First-principles data

When the (104) surface of TlGaI4 in P21/c is calculated with r2SCAN+rVV10, the surface energy is 0.16 J/m^2.

We ran r2SCAN+rVV10 on NiPdTe₃ in No. 186 (nonmagnetic calculation) and found that its computed electronic band gap is 0.00 eV.

We ran HSE06 on SrBON in No. 2 and found that its atomic volume is 12.8 Å3/atom. In experiments on SrBON (P21/c), the volume is 12.76 Å³/atom (diffraction).

When Ba₂₄Zr₃TcO₃₁Cl in No. 99 is calculated with r²SCAN, the ΔEf is -2.87 eV per atom.

We ran LDA on CuRuO2 in R-3m and found that its net magnetization is 0.00 μ_B/atom.

When Zn₈Ge₃SiO₁₆ in No. 115 is calculated with r²SCAN, the atomic volume is 10.2 Å3/atom.

We ran r²SCAN on Ta₃Co₂Ni₄ in No. 139 and found that its net magnetization is 0.00 μ_B/atom.

When Ta₃AlSi₅ in No. 5 is calculated with r²SCAN, the average formation energy E_f for a vacancy set is 2.60 eV.

We ran r²SCAN on Ta3IrAl2 in P6/mmm and found that its net magnetization is 0.00 μ_B/atom.

We ran r²SCAN on B₂AsP in No. 29 and found that its theoretical density is 4.20 g cm⁻³, its decomposition energy ΔEd (compound minus competing phases) is 22 meV/atom and its cohesive energy per atom is 4.93 eV per atom.

When K₂Ni₉In₂Sn₅ in No. 164 is calculated with r2SCAN+rVV10, the modulus of elasticity in shear is 26 GPa and the Young's modulus is 68 GPa.

When Sr3Te2Br2 in R-3m is calculated with HSE06, the computed minimum direct band gap is 3.69 eV.

We ran r²SCAN on the (010) facet of NaGdPd₁₄S₁₆ in No. 5 (remark: perhaps lowered by a distortion) and found that its surface energy is 0.94 J/m^2.

When the (001) surface of LiY2I3 in I4/mmm (against: water) is calculated with r2SCAN+rVV10, the ionisation potential from a semi-local functional is 3.98 eV and the χ (semilocal DFT) is 3.27 eV.

When Ni₇O₈ in No. 225 is calculated with HSE06, the atomic volume is 9.5 Å3/atom.

We ran r²SCAN on MgFe2O4 in Imma and found that its ΔEf is -2.08 eV per atom. Measurements on MgFe2O4 (Fd-3m) find a formation enthalpy of -1427.7 kJ/mol (298 K).